Relaxed structures from a DFT study of interstitial Zn in LaAlO3 (R-3c)

They can include metastable forms and reference structures, such as a clean host or a free molecule. Learned potentials proposed many of the starting structures, and made any amorphous part.

A periodic cell (Al16La16O48Zn, charge +2), relaxed in r2SCAN with forces of up to 0.16 eV/Å left:
81
Lattice="-5.3688 3.0997 8.7405 -5.3688 -3.0997 -8.7405 0 -6.1993 8.7405" pbc="T T T"
La -5.348 -3.094 -5.46
Al -5.357 -6.193 -4.344
O -5.467 -4.587 -3.345
O -4.05 -2.335 -3.338
O -6.736 -2.182 -3.178
Al -5.368 -3.133 -2.188
Zn -4.004 -0.775 -2.186
O -3.925 -3.956 -1.201
La -5.352 -6.191 -1.095
O -6.637 -3.877 -1.054
La -8.013 -1.553 -1.094
O -5.235 -1.623 -0.994
La -2.231 -1.787 -0.777
Al -8.021 -4.656 -0.028
Al -5.367 0.012 0.033
O -5.468 -7.694 0.999
O -4.049 -5.427 1.025
O -8.148 -3.051 1.022
O -6.731 -0.758 1.032
La -5.346 -3.105 1.098
O -2.739 -3.099 1.098
O -1.297 -0.783 1.125
O -6.729 -5.322 1.169
O -4.013 -0.692 1.206
O -9.384 -0.65 1.234
Al -5.346 -6.2 2.109
Al -8.015 -1.525 2.186
Al -2.659 -1.547 2.258
O -6.636 -2.386 3.138
O -3.99 -7.057 3.158
O -6.708 -6.965 3.241
La -8.111 -4.592 3.176
O -1.275 -2.424 3.196
O -5.262 -4.648 3.268
La -2.659 -4.642 3.269
O -9.327 -2.332 3.328
O -3.956 -2.321 3.34
La -5.349 0 3.27
O -2.54 -0.054 3.368
O -7.901 -0.044 3.362
Al -5.346 -3.032 4.349
Al -8.009 1.538 4.336
Al -2.72 1.525 4.344
La -5.773 -5.961 5.143
O -8.177 -6.108 5.331
O -2.773 -6.125 5.361
O -1.371 -3.874 5.421
O -6.788 -3.825 5.359
O -5.479 -1.489 5.389
O -4.054 0.803 5.422
La -2.656 -1.559 5.462
La -8.032 -1.537 5.467
O -9.444 -3.758 5.605
O -4.08 -3.79 5.57
O -6.731 0.873 5.63
Al -5.289 -0.03 6.537
Al -8.084 -4.616 6.571
Al -2.639 -4.617 6.556
O -1.271 -5.568 7.546
O -6.643 -5.518 7.479
O -3.93 -0.891 7.5
La -5.34 -3.106 7.642
O -9.32 -5.45 7.685
O -3.957 -5.414 7.707
O -7.896 -3.158 7.718
O -2.539 -3.163 7.714
O -6.585 -0.821 7.748
O -5.199 1.459 7.778
Al -10.653 -6.173 8.764
Al -8.026 -1.616 8.759
O -5.473 -4.605 9.747
La -2.661 -4.652 9.829
La -8.027 -4.649 9.837
O -4.048 -2.318 9.782
La -5.259 -0.061 9.931
O -6.738 -2.264 9.97
Al -5.36 -3.125 10.923
O -3.992 -3.998 11.877
O -6.645 -3.89 12.077
O -5.225 -1.597 12.085
La -5.363 -3.096 14.205

A periodic cell (Al16La16O48Zn), relaxed in r2SCAN with forces of up to 0.23 eV/Å left:
81
Lattice="-5.3688 3.0997 8.7405 -5.3688 -3.0997 -8.7405 0 -6.1993 8.7405" pbc="T T T"
La -5.368 -3.12 -5.456
Al -8.034 -1.568 -4.375
O -5.347 -4.613 -3.303
O -4.077 -2.22 -3.341
O -6.789 -2.401 -3.225
Al -5.37 -3.094 -2.213
O -3.871 -3.869 -1.273
La -2.408 -1.341 -1.322
O -5.406 -1.491 -1.182
La -5.353 -6.156 -1.08
La -8.017 -1.562 -1.083
O -6.639 -3.958 -1.027
Zn -4.235 -2.515 0.177
O -5.249 -7.702 1.014
O -2.468 -3.038 0.998
O -6.844 -5.58 1.144
O -4.116 -5.289 1.1
O -8.241 -3.079 1.063
O -9.442 -0.767 1.126
O -6.749 -0.756 1.105
O -3.983 -0.685 1.101
O -1.358 -0.624 1.093
La -5.978 -3.45 1.579
Al -5.347 -6.287 2.201
Al -8.137 -1.493 2.21
Al -2.669 -1.531 2.179
O -3.919 -6.913 3.204
La -2.699 -4.625 3.238
O -4.021 -2.453 3.23
O -1.32 -2.27 3.242
La -5.359 -0.026 3.25
O -6.608 -7.172 3.276
O -9.412 -2.333 3.299
O -2.777 -0.051 3.333
O -8.112 0.013 3.28
La -8.159 -4.669 3.358
O -6.782 -2.246 3.41
O -5.462 -4.779 3.455
Al -0.022 -3.069 4.368
Al -5.354 -3.092 4.464
O -7.946 -6.162 5.413
O -2.577 -6.156 5.397
O -1.387 -3.767 5.439
O -5.243 -1.497 5.398
La -2.669 -1.547 5.447
O -4.084 0.919 5.444
La -5.359 -6.214 5.476
O -9.436 -3.893 5.502
O -4.053 -3.901 5.495
La -8.036 -1.529 5.454
O -6.751 0.728 5.484
O -6.726 -3.747 5.562
Al -2.663 -4.598 6.523
Al -5.322 -0.015 6.529
Al -8.03 -4.643 6.582
O -3.931 -0.726 7.547
O -9.308 -5.547 7.62
O -3.936 -5.483 7.623
O -6.65 -5.382 7.645
O -1.244 -5.376 7.566
O -2.731 -3.116 7.648
O -6.593 -0.927 7.623
O -8.135 -3.153 7.729
La -5.368 -3.118 7.652
O -5.398 1.524 7.675
Al -10.686 -6.167 8.739
Al -5.356 -6.195 8.731
Al -8.02 -1.578 8.727
Al -2.758 -1.592 8.688
O -4.151 -2.271 9.747
La -8.033 -4.652 9.824
La -2.694 -4.653 9.833
O -5.326 -4.644 9.794
La -5.356 0.006 9.821
O -6.802 -2.39 9.885
Al -5.382 -3.109 10.9
O -3.942 -3.829 11.947
O -6.61 -3.981 12.024
O -5.42 -1.562 12.032
Al -8.037 -4.64 13.057
La -5.291 -3.061 14.148

A periodic cell (Al16La16O48Zn, atomic moments summing to 1.5 μB), relaxed in r2SCAN with forces of up to 0.15 eV/Å left:
81
Lattice="-5.3688 3.0997 8.7405 -5.3688 -3.0997 -8.7405 0 -6.1993 8.7405" pbc="T T T"
La -5.376 -3.116 -5.451
Al -8.036 -1.572 -4.376
O -5.337 -4.589 -3.349
O -4.079 -2.186 -3.293
O -6.786 -2.372 -3.208
Al -5.383 -3.109 -2.206
La -2.243 -1.285 -1.445
O -3.937 -3.935 -1.238
La -5.357 -6.177 -1.083
La -8.042 -1.56 -1.094
O -5.52 -1.549 -1.096
O -6.641 -4.009 -1.048
Zn -4.034 -2.329 0.006
O -5.295 -7.686 1.015
O -8.133 -3.051 1.033
O -4.137 -5.282 1.103
O -2.517 -3.089 1.074
O -6.8 -0.678 1.106
O -1.401 -0.633 1.064
O -6.865 -5.537 1.188
O -9.481 -0.768 1.188
O -4.099 -0.701 1.226
La -5.833 -3.376 1.457
Al -5.369 -6.267 2.205
Al -8.124 -1.506 2.21
Al -2.67 -1.542 2.202
O -3.943 -6.939 3.189
La -2.696 -4.634 3.246
O -1.279 -2.287 3.213
O -6.617 -7.156 3.29
La -8.131 -4.669 3.334
O -3.988 -2.473 3.267
O -9.367 -2.422 3.295
O -6.73 -2.256 3.332
O -8.143 -0.03 3.33
La -5.376 -0.019 3.28
O -5.467 -4.746 3.417
O -2.727 -0.07 3.356
Al -5.366 -3.103 4.443
Al -0.018 -3.082 4.374
O -2.597 -6.112 5.329
O -7.98 -6.15 5.39
O -1.428 -3.713 5.446
O -5.267 -1.514 5.396
La -2.674 -1.543 5.449
O -6.705 0.698 5.417
O -4.067 0.888 5.443
La -5.356 -6.218 5.492
O -9.469 -3.892 5.542
O -4.1 -3.904 5.538
O -6.777 -3.735 5.513
La -8.046 -1.532 5.454
Al -2.684 -4.587 6.531
Al -5.3 -0.046 6.527
Al -8.04 -4.643 6.576
O -3.929 -0.776 7.54
O -3.927 -5.548 7.634
O -6.63 -5.387 7.585
O -1.2 -5.323 7.558
O -6.609 -0.899 7.63
O -9.281 -5.548 7.667
O -8.104 -3.162 7.744
O -2.748 -3.157 7.711
La -5.375 -3.113 7.651
O -5.303 1.491 7.713
Al -5.383 -6.176 8.738
Al -8.038 -1.576 8.739
Al -2.748 -1.595 8.709
Al -10.676 -6.158 8.767
O -5.334 -4.595 9.741
La -2.697 -4.672 9.819
La -8.043 -4.647 9.827
O -4.152 -2.212 9.795
La -5.379 0.006 9.835
O -6.804 -2.368 9.903
Al -5.385 -3.109 10.902
O -3.943 -3.857 11.926
O -6.634 -4.011 11.982
O -5.43 -1.598 12.081
Al -8.056 -4.648 13.036
La -5.303 -3.082 14.151

A periodic cell (Al16La16O48Zn, charge -2), relaxed in r2SCAN with forces of up to 0.18 eV/Å left:
81
Lattice="-5.3688 3.0997 8.7405 -5.3688 -3.0997 -8.7405 0 -6.1993 8.7405" pbc="T T T"
La -5.361 -3.096 -5.481
Al -5.393 -6.133 -4.399
Al -8.009 -1.599 -4.4
Al -2.704 -1.558 -4.376
O -5.482 -4.66 -3.289
O -4.139 -2.338 -3.346
O -6.821 -2.412 -3.234
Al -5.455 -3.151 -2.226
Zn -1.369 -0.779 -2.171
O -4.048 -4.011 -1.187
La -5.394 -6.21 -1.099
La -8.083 -1.566 -1.107
O -5.491 -1.543 -1.127
O -6.686 -3.911 -1.024
La -3.176 -1.844 -0.724
Al -0.008 -0.01 0.003
O -4.112 -5.492 0.997
O -1.466 -0.802 0.996
O -6.852 -0.744 0.999
O -5.402 -7.812 1.148
O -6.801 -5.504 1.132
La -5.454 -3.152 1.133
O -8.138 -3.114 1.098
O -2.76 -3.205 1.208
O -9.504 -0.789 1.191
O -4.193 -0.824 1.234
Al -5.368 -6.24 2.181
Al -8.088 -1.527 2.182
Al -2.698 -1.557 2.252
O -3.956 -6.984 3.174
La -8.011 -4.619 3.233
O -6.651 -2.262 3.23
O -1.272 -2.268 3.2
O -8.062 0.042 3.214
O -2.645 0.011 3.239
O -5.315 -4.653 3.265
La -2.697 -4.687 3.289
La -5.405 0.017 3.307
O -6.605 -7.018 3.365
O -9.337 -2.285 3.368
O -3.946 -2.329 3.42
Al -5.366 -3.097 4.392
O -2.937 -6.113 5.324
O -1.422 -3.877 5.34
O -4.104 0.788 5.349
O -6.775 -3.861 5.378
O -6.804 0.504 5.369
O -7.969 -6.228 5.494
La -5.369 -6.202 5.473
La -8.061 -1.558 5.461
O -5.389 -1.599 5.524
La -2.728 -1.569 5.481
O -4.126 -3.889 5.56
O -9.416 -3.764 5.554
Al -2.709 -4.652 6.547
Al -8.002 -4.618 6.588
Al -5.383 -0.011 6.553
O -3.967 -0.779 7.549
O -6.627 -5.353 7.591
O -7.969 -3.105 7.646
La -5.362 -3.093 7.622
O -2.697 -3.074 7.585
O -9.309 -5.429 7.72
O -1.27 -5.178 7.716
O -3.979 -5.462 7.754
O -6.673 -0.78 7.76
O -5.143 1.456 7.768
Al -2.721 -1.57 8.713
Al -5.447 -6.167 8.762
Al -8.063 -1.637 8.76
O -4.136 -2.336 9.688
La -8.09 -4.672 9.847
La -2.682 -4.688 9.792
La -5.391 0.021 9.81
O -5.436 -4.676 9.861
O -6.809 -2.398 9.896
Al -5.386 -3.109 10.852
O -3.896 -3.846 11.872
O -5.331 -1.466 11.897
O -6.622 -3.866 12.101
La -4.917 -2.831 13.829

A periodic cell (Al16La16O48Zn, charge -1, atomic moments summing to 0.8 μB), relaxed in r2SCAN with forces of up to 0.21 eV/Å left:
81
Lattice="-5.3688 3.0997 8.7405 -5.3688 -3.0997 -8.7405 0 -6.1993 8.7405" pbc="T T T"
La -5.39 -3.12 -5.443
Al -8.033 -1.575 -4.377
O -5.353 -4.595 -3.347
O -4.064 -2.207 -3.295
O -6.78 -2.398 -3.241
Al -5.375 -3.104 -2.197
La -2.262 -1.299 -1.435
O -3.942 -4.039 -1.301
O -5.591 -1.474 -1.202
La -5.344 -6.163 -1.089
La -8.039 -1.559 -1.092
O -6.647 -3.985 -1.045
Zn -4.045 -2.356 0.022
O -5.288 -7.699 1.025
O -8.168 -3.062 1.047
O -4.126 -5.301 1.104
O -6.781 -0.706 1.105
O -1.391 -0.652 1.066
O -6.84 -5.528 1.168
O -2.444 -3.151 1.157
O -9.469 -0.768 1.173
O -4.079 -0.588 1.281
La -5.847 -3.377 1.473
Al -5.361 -6.27 2.204
Al -8.124 -1.507 2.208
Al -2.679 -1.541 2.193
O -3.945 -6.94 3.197
La -2.692 -4.628 3.238
O -1.29 -2.266 3.244
O -6.625 -7.138 3.284
La -8.123 -4.662 3.328
O -4.004 -2.454 3.265
O -9.379 -2.4 3.294
O -6.745 -2.265 3.349
O -8.139 -0.019 3.311
La -5.369 -0.021 3.272
O -5.457 -4.745 3.413
O -2.715 -0.066 3.36
Al -5.364 -3.102 4.448
Al -0.021 -3.076 4.374
O -2.603 -6.12 5.342
O -7.978 -6.159 5.404
O -5.265 -1.519 5.41
La -2.662 -1.538 5.441
O -6.7 0.712 5.416
O -4.062 0.881 5.444
La -5.366 -6.219 5.492
O -9.457 -3.892 5.527
O -4.09 -3.902 5.529
O -6.765 -3.75 5.517
O -1.412 -3.739 5.451
La -8.047 -1.527 5.463
Al -2.686 -4.586 6.532
Al -5.302 -0.04 6.53
Al -8.037 -4.642 6.581
O -3.937 -0.77 7.549
O -3.936 -5.527 7.633
O -6.643 -5.359 7.616
O -1.227 -5.34 7.572
O -6.62 -0.884 7.631
O -9.3 -5.534 7.656
O -8.096 -3.17 7.745
La -5.391 -3.117 7.661
O -2.749 -3.142 7.695
O -5.291 1.503 7.698
Al -5.372 -6.188 8.737
Al -8.043 -1.575 8.738
Al -2.747 -1.589 8.707
Al -10.679 -6.163 8.764
O -5.346 -4.593 9.745
La -2.707 -4.68 9.83
La -8.026 -4.648 9.816
O -4.138 -2.231 9.792
La -5.376 0.009 9.825
O -6.794 -2.396 9.88
Al -5.385 -3.111 10.898
O -3.95 -3.853 11.939
O -6.638 -3.993 11.989
O -5.427 -1.585 12.063
Al -8.054 -4.647 13.035
La -5.306 -3.087 14.155

A periodic cell (Al16La16O48Zn, charge +1, atomic moments summing to 0.8 μB), relaxed in r2SCAN with forces of up to 0.28 eV/Å left:
81
Lattice="-5.3688 3.0997 8.7405 -5.3688 -3.0997 -8.7405 0 -6.1993 8.7405" pbc="T T T"
La -5.351 -3.093 -5.468
Al -5.355 -6.192 -4.347
O -4.12 -2.313 -3.408
O -5.444 -4.598 -3.326
O -6.774 -2.231 -3.183
Al -5.37 -3.115 -2.193
Zn -3.837 -0.857 -2.082
O -3.908 -3.913 -1.197
La -5.353 -6.186 -1.106
La -8.011 -1.548 -1.096
O -6.618 -3.9 -1.044
O -5.341 -1.592 -1.035
La -2.117 -1.863 -0.663
Al -8.021 -4.654 -0.026
O -5.474 -7.67 0.979
O -4.084 -5.418 1.005
O -8.152 -3.038 1.003
La -5.338 -3.095 1.082
O -6.712 -0.755 1.055
O -6.756 -5.32 1.204
O -2.752 -3.158 1.178
O -3.997 -0.714 1.164
O -1.263 -0.729 1.199
O -9.363 -0.62 1.217
Al -5.351 -6.197 2.121
Al -8.018 -1.525 2.182
Al -2.67 -1.543 2.276
O -3.963 -7.066 3.106
O -6.656 -2.413 3.134
La -8.104 -4.6 3.202
O -1.3 -2.4 3.243
O -6.673 -6.982 3.273
O -5.251 -4.67 3.3
La -2.665 -4.641 3.268
O -9.342 -2.323 3.311
O -3.986 -2.302 3.33
La -5.35 0.005 3.257
O -7.897 -0.054 3.369
O -2.584 -0.043 3.36
Al -5.355 -3.041 4.348
Al -2.716 1.534 4.343
La -5.695 -6.005 5.215
O -8.157 -6.118 5.343
O -2.825 -6.08 5.298
O -1.356 -3.875 5.439
O -6.766 -3.839 5.378
O -5.488 -1.478 5.363
O -4.081 0.819 5.392
La -2.647 -1.558 5.453
La -8.035 -1.519 5.474
O -9.43 -3.768 5.572
O -4.063 -3.741 5.563
O -6.751 0.868 5.63
Al -2.658 -4.617 6.548
Al -5.282 -0.036 6.513
Al -8.082 -4.618 6.558
O -1.294 -5.571 7.547
O -6.678 -5.491 7.512
O -3.908 -0.886 7.47
La -5.341 -3.111 7.635
O -9.342 -5.428 7.666
O -4.021 -5.351 7.676
O -7.938 -3.153 7.704
O -2.531 -3.164 7.723
O -6.551 -0.903 7.727
O -5.139 1.473 7.756
Al -5.367 -6.187 8.751
Al -10.648 -6.149 8.761
Al -8.04 -1.636 8.762
La -8.017 -4.652 9.829
La -2.661 -4.664 9.813
O -5.452 -4.62 9.768
O -4.07 -2.304 9.761
La -5.272 -0.052 9.928
O -6.763 -2.318 9.962
Al -5.358 -3.124 10.923
O -3.964 -3.959 11.868
O -6.626 -3.903 12.09
O -5.251 -1.59 12.073
Al -8.023 -4.655 13.074
La -5.381 -3.105 14.216

A periodic cell (Al40La40O120Zn, charge +2), relaxed in r2SCAN:
201
Lattice="-2.6844 -4.6495 13.1107 8.0532 7.7492 8.7405 -13.4219 1.5498 4.3702" pbc="T T T"
O 1.459 2.346 3.155
La -5.367 0.002 3.295
La 0.015 0.005 3.298
O -1.231 2.207 3.333
O -2.674 -0.047 3.361
Al -2.685 1.547 4.378
Al -8.044 1.556 4.366
O -9.494 0.881 5.387
O -4.135 0.876 5.405
O 1.238 0.882 5.406
O -2.692 3.146 5.391
O 2.673 3.156 5.395
La -2.684 -1.546 5.487
La -5.367 3.097 5.462
La -0.011 3.086 5.458
O -12.155 0.785 5.607
O -6.816 0.762 5.579
O -1.448 0.77 5.594
Al -10.714 0.034 6.555
Al -5.369 0.006 6.555
Al -0.002 0.004 6.563
Al -2.69 4.644 6.55
Al 2.659 4.606 6.552
O -3.924 -0.763 7.531
O -9.284 -0.728 7.506
O -6.597 3.896 7.526
O -1.228 3.892 7.517
O 4.171 3.897 7.545
La -2.687 1.548 7.649
La -8.044 1.576 7.64
O -6.601 -0.865 7.707
O -1.237 -0.879 7.712
O -10.712 1.516 7.725
O -5.362 1.509 7.708
O 0.013 1.506 7.712
O -9.279 3.787 7.716
O -3.912 3.77 7.711
O 1.458 3.776 7.706
O 2.692 6.15 7.713
La 5.801 5.942 7.968
Al -2.687 -1.55 8.747
Al -8.056 -1.476 8.708
Al -10.732 3.11 8.745
Al -5.364 3.098 8.738
Al 0.005 3.097 8.732
O -4.14 -2.228 9.774
La -10.745 0.028 9.835
La -5.36 0.017 9.823
O -2.695 0.041 9.766
La 0.004 -0.001 9.83
O -13.428 0.056 9.78
O -8.087 0.055 9.764
O -6.818 2.424 9.77
O -1.446 2.427 9.767
La -8.046 4.639 9.831
La -2.662 4.639 9.808
La 2.692 4.633 9.848
O -5.376 4.682 9.775
O 0.004 4.693 9.759
O 1.236 7.072 9.755
O 6.674 7.053 9.845
O 1.241 2.309 9.948
O -1.44 6.958 9.943
O -1.455 -2.345 9.962
O -9.502 2.333 9.972
O -4.134 2.301 9.95
O 3.948 6.934 9.957
Al -5.341 -3.058 10.928
Al -8.052 1.548 10.925
Al -2.681 1.543 10.916
Al -5.299 6.161 10.902
Al 0.011 6.198 10.914
Al 5.372 6.194 11.011
O -11.97 0.798 11.9
O -6.602 0.764 11.878
O -1.235 0.777 11.885
O -3.886 5.414 11.876
O 1.469 5.447 11.88
La -13.443 -1.541 12.039
La -8.059 -1.544 12.017
La -2.668 -1.538 12.022
La -10.743 3.082 12.027
La -5.358 3.069 12.015
La 0.002 3.092 11.993
La -2.652 7.747 12.012
O -10.73 -1.585 12.073
O -5.354 -1.608 12.085
O -9.287 0.673 12.08
O -3.92 0.665 12.073
O 1.454 0.67 12.074
O -8.017 3.042 12.086
O -2.675 3.04 12.07
O 2.7 3.056 12.072
O -6.559 5.324 12.133
O -1.219 5.325 12.066
O 4.143 5.315 12.107
O -5.279 7.673 12.131
O 0.017 7.709 12.067
Al -10.741 -0.001 13.112
Al -5.372 -0.013 13.105
Al 0.002 0 13.102
Al -8.048 4.574 13.142
Al -2.666 4.637 13.073
Al 2.685 4.648 13.11
O -8.066 -3.063 14.137
O -2.681 -3.042 14.136
O -12.193 -0.672 14.138
O -6.826 -0.689 14.133
O -1.45 -0.661 14.147
O -10.741 1.588 14.142
O -5.392 1.582 14.124
O -0.009 1.595 14.118
O -9.503 3.961 14.142
O -4.13 3.969 14.145
O 1.227 3.982 14.113
O -2.705 6.237 14.144
O 2.67 6.242 14.147
La -10.745 -3.092 14.209
La -5.347 -3.098 14.224
La -8.059 1.522 14.211
La -2.698 1.542 14.181
La 2.684 1.548 14.184
O -8.015 6.187 14.228
La 0.004 6.213 14.18
O -9.508 -0.8 14.323
O -4.142 -0.799 14.326
O -6.82 3.826 14.344
O 3.902 3.85 14.34
O -1.458 3.859 14.286
La -5.273 6.158 14.302
Al -0.001 3.102 15.209
Al -8.056 -1.56 15.294
Al -2.683 -1.551 15.295
Al -13.414 -1.548 15.299
Al -10.735 3.091 15.295
Al -5.39 3.063 15.295
O -3.949 2.314 16.243
O -11.956 -2.305 16.258
O -6.597 -2.32 16.257
O -9.289 2.335 16.272
O 1.422 2.361 16.263
La -2.778 4.69 16.29
O -6.593 6.987 16.305
O -8.044 -0.051 16.446
La -10.738 -0.003 16.387
La -5.391 -0.016 16.384
La -0.019 -0.003 16.367
O -1.303 2.244 16.375
La -8.058 4.633 16.411
O -5.348 4.61 16.445
O -0.035 4.659 16.363
La 2.679 4.661 16.371
O -3.921 6.879 16.445
O -14.631 -2.432 16.452
O -9.278 -2.431 16.451
O -2.685 -0.06 16.454
O -13.411 -0.049 16.459
O -6.609 2.216 16.463
O 5.368 4.603 16.462
Al 2.711 1.535 17.437
Al -16.034 -3.064 17.508
Al -8.061 1.541 17.483
Al -2.755 1.512 17.452
Al -5.385 6.21 17.517
La -0.43 3.355 18.253
O -10.746 -1.502 18.514
O 1.227 0.842 18.474
O -9.511 0.878 18.51
O -4.158 0.881 18.508
O -8.068 3.137 18.523
O 2.681 3.148 18.505
O -2.771 3.172 18.459
O -6.832 5.521 18.523
O -1.492 5.522 18.458
La -13.398 -1.536 18.577
La -5.4 3.099 18.579
O -12.191 0.769 18.703
O -6.833 0.752 18.701
O -1.463 0.8 18.68
O -4.165 5.431 18.714
O 1.202 5.401 18.674
Al -10.732 0.008 19.666
Zn 1.346 2.324 19.664
Al -8.062 4.647 19.676
Al -2.753 4.684 19.687
O 4.15 3.848 20.65
O -6.611 3.889 20.647
O -1.247 3.89 20.596
O -10.721 1.51 20.823
La -8.043 1.54 20.751
O -5.362 1.506 20.815
La -2.705 1.546 20.756
O -9.286 3.773 20.834
O -3.928 3.771 20.815
O 1.46 3.804 20.855
Al -5.368 3.098 21.851
Al -0.024 3.111 21.892
O -6.808 2.426 22.886
La -8.032 4.648 22.944
O -5.374 4.691 22.885
O -9.489 2.307 23.105

A periodic cell (Al40La40O120Zn, atomic moments summing to 1.5 μB), relaxed in r2SCAN:
201
Lattice="-2.6844 -4.6495 13.1107 8.0532 7.7492 8.7405 -13.4219 1.5498 4.3702" pbc="T T T"
O 1.434 2.401 3.215
La 0.005 -0.004 3.296
O -1.246 2.165 3.285
O -2.772 -0.047 3.351
Al -8.055 1.547 4.378
Al -2.688 1.542 4.366
Al -13.353 1.585 4.414
O -2.591 3.132 5.39
La -0.013 3.094 5.449
O 2.764 3.139 5.39
La -2.681 -1.55 5.469
O -6.812 0.689 5.527
O -1.441 0.689 5.528
O -9.487 0.927 5.471
O -4.128 0.926 5.454
O 1.239 0.926 5.458
La -5.374 3.096 5.461
Al -2.691 4.639 6.542
Al 2.661 4.632 6.525
Al -10.739 0.001 6.573
Al -5.377 -0.001 6.559
Al -0.003 -0.006 6.561
O 4.106 3.821 7.517
O -9.311 -0.7 7.6
O -3.936 -0.692 7.589
La -2.704 1.535 7.639
O -3.943 3.715 7.644
O -1.275 3.919 7.559
O -6.618 3.951 7.588
O -6.629 -0.927 7.657
O -1.256 -0.942 7.652
O -10.839 1.507 7.725
La -8.056 1.544 7.654
O -5.483 1.508 7.702
O -0.129 1.492 7.697
O -9.302 3.714 7.659
O 1.392 3.722 7.666
Al -8.064 -1.548 8.747
Al -2.693 -1.543 8.743
Al -10.742 3.098 8.748
Al -5.374 3.094 8.736
Al -0.076 3.056 8.701
Zn 4.026 5.418 8.738
O -4.132 -2.141 9.826
O -13.302 0.027 9.797
La -10.739 0.01 9.843
O -7.956 0.045 9.78
La -5.383 0.02 9.832
O -2.582 0.031 9.778
La -0.017 -0.018 9.835
O -1.47 2.445 9.801
O -6.811 2.471 9.823
La -2.684 4.644 9.825
La -8.054 4.652 9.828
O -5.252 4.657 9.778
O -0.072 4.683 9.782
O 6.653 7.116 9.816
O -1.439 -2.394 9.901
O -4.134 2.234 9.894
O 1.206 2.196 9.902
O -9.498 2.261 9.916
O -1.439 6.936 9.896
O 1.239 7.094 9.852
O 3.937 7.012 9.966
La 2.232 4.37 10.198
Al -5.384 -3.023 10.907
Al -8.056 1.549 10.93
Al -2.697 1.536 10.916
Al -5.304 6.145 10.899
Al -0.073 6.244 10.955
Al 5.384 6.208 10.958
O -3.895 -3.753 11.952
La -8.063 -1.55 12.023
La -2.673 -1.538 12.02
O -9.306 0.616 12.028
O -3.935 0.625 12.025
O 1.441 0.584 12.028
O -1.252 0.836 11.953
O -11.991 0.856 11.969
O -6.615 0.851 11.96
La -10.735 3.108 12.027
La -5.366 3.088 12.02
O -6.618 5.298 12.002
O -1.298 5.312 12.039
O 4.079 5.273 12.033
O -3.939 5.454 11.958
La -2.692 7.744 12.033
La 2.678 7.735 12.026
O -10.87 -1.584 12.067
O -5.484 -1.574 12.07
O -0.107 -1.589 12.076
O -8.136 3.038 12.086
O -2.773 3.05 12.072
O 2.564 3.006 12.149
La -0.09 3.07 12.081
O 1.342 5.519 12.079
O -5.301 7.707 12.073
O -0.125 7.732 12.078
Al -10.746 -0.004 13.113
Al -5.368 -0.005 13.111
Al 0.003 -0.014 13.112
Al -8.038 4.608 13.113
Al -2.698 4.651 13.12
Al 2.685 4.654 13.194
O -7.975 -3.048 14.139
O 0.11 1.586 14.142
La -10.748 -3.098 14.205
La -5.378 -3.117 14.197
O -2.563 -3.051 14.159
O -12.179 -0.634 14.199
O -6.808 -0.625 14.196
O -1.435 -0.616 14.202
La -8.051 1.539 14.202
La -2.699 1.546 14.215
La 2.678 1.535 14.2
O -10.63 1.564 14.156
O -5.244 1.574 14.157
O -6.79 3.767 14.239
O -9.494 3.987 14.224
O -4.113 4.014 14.206
O -7.868 6.181 14.222
La -5.364 6.205 14.207
O -2.6 6.239 14.164
La -0.019 6.202 14.218
O 2.802 6.238 14.176
O -9.5 -0.861 14.264
O -4.122 -0.866 14.255
O -1.426 3.804 14.258
O 3.948 3.805 14.267
O 1.265 4.03 14.257
O -4.102 8.47 14.297
Al -8.058 -1.559 15.295
Al -2.689 -1.553 15.293
Al -13.416 -1.544 15.308
Al -10.729 3.015 15.318
Al -5.372 3.094 15.296
Al -0.004 3.097 15.312
O -6.616 -2.268 16.31
O -11.979 -2.243 16.331
O -9.301 2.373 16.338
O -3.94 2.418 16.348
O 1.413 2.385 16.329
O -14.642 -2.453 16.425
O -9.303 -2.481 16.402
O -8.16 -0.054 16.445
La -10.731 -0.029 16.395
La -5.374 -0.017 16.38
O -2.811 -0.037 16.428
La -0.01 -0.01 16.384
O -6.621 2.159 16.383
O -1.265 2.165 16.378
La -8.066 4.648 16.377
O -5.506 4.615 16.43
La -2.688 4.647 16.402
La 2.684 4.654 16.395
O -3.945 6.82 16.401
O -6.625 7.066 16.362
O -0.129 4.605 16.46
O 5.251 4.605 16.453
Al 2.676 1.536 17.402
Al -8.05 1.539 17.477
Al -2.688 1.546 17.479
Al -5.373 6.194 17.485
O 2.799 3.187 18.445
O -10.63 -1.517 18.524
O -7.932 3.134 18.506
O -2.556 3.125 18.533
La -13.409 -1.543 18.588
O -12.177 0.684 18.636
O -6.801 0.691 18.624
O -1.434 0.674 18.601
O -9.483 0.918 18.57
O -4.116 0.919 18.564
O 1.284 0.917 18.565
La -5.376 3.092 18.562
La 0.006 3.091 18.589
O -4.122 5.321 18.618
O 1.24 5.367 18.628
O -6.798 5.575 18.585
O -1.441 5.581 18.582
Al -10.736 -0.008 19.667
Al -8.057 4.643 19.653
Al -2.69 4.645 19.668
La 3.134 1.823 20.393
La -8.042 1.54 20.746
O -0.194 1.556 20.745
O -9.326 3.711 20.708
O 1.435 3.75 20.741
O -6.635 3.937 20.708
O -1.271 3.973 20.725
La -5.362 6.194 20.747
O -10.862 1.502 20.79
O -5.462 1.502 20.8
La -2.698 1.535 20.758
O -3.948 3.726 20.76
Al -5.363 3.088 21.845
Al -0.023 3.13 21.853
O -9.401 2.221 22.884
O -6.763 2.427 22.925
La -7.967 4.673 22.884
O -5.29 4.69 22.894
